{"compound": "orthorhombic Sr₂CoAuIn₄", "space_group": "Amm2", "method": "r2SCAN+rVV10", "volume [A^3/atom]": 24.3}
{"compound": "trigonal discandium carbide", "space_group": "P3̄m1", "system": "(0001)-plane biaxial strain: -0.75%", "method": "PBEsol", "volume [A^3/atom]": 17.3}
{"compound": "Ga4AlN2As3", "space_group": "R3m", "method": "CHGNet 0.3.0 (machine-learned potential)", "remark": "doubtful: it relaxed to a cell whose proportions differ from the given one's by over 8%", "volume [A^3/atom]": 17.9}
{"compound": "trigonal Al₂WO₆", "space_group": "P3̄1m", "method": "PBEsol", "volume [A^3/atom]": 9.4}
{"compound": "La4Co2ZnCd2", "space_group": "Pm", "system": "+3% biaxial strain in the (001) plane", "method": "PBEsol", "volume [A^3/atom]": 24.3}
{"compound": "CrCo", "space_group": "Pnma", "method": "SOGGA11", "volume [A^3/atom]": 11.4}
{"compound": "tetragonal Pt₃Ag₂Cu₂", "space_group": "I4mm", "method": "SevenNet-0 (machine-learned potential)", "volume [A^3/atom]": 14.9}
{"compound": "Br", "space_group": "C2/m", "system": "at 6 GPa", "method": "r2SCAN+rVV10", "volume [A^3/atom]": 25.4, "experiment": "Br (Cmce) at ambient pressure: volume = 33.99 Å³/atom (250 K, diffraction)"}
{"compound": "hexagonal barium nickelate", "space_group": "P6₃mc", "system": "(0001)-plane biaxial strain: +1.5%", "method": "PBEsol", "volume [A^3/atom]": 13.4, "experiment": "unstrained BaNiO3 (P63mc): volume = 13.20 Å³/atom (diffraction)"}
{"compound": "tetragonal LiInGeSe₄", "space_group": "I4̄", "method": "PET-OMat-S (machine-learned potential)", "volume [A^3/atom]": 27.0}
{"compound": "triclinic C₃F₆", "space_group": "P1̄", "system": "at a pressure of 1 GPa", "method": "rVV10", "volume [A^3/atom]": 11.5}
{"compound": "rhombohedral SrSnZr₂O₆", "space_group": "R3", "system": "at a pressure of 4 GPa", "method": "PET-OMAD-S (machine-learned potential)", "volume [A^3/atom]": 13.9}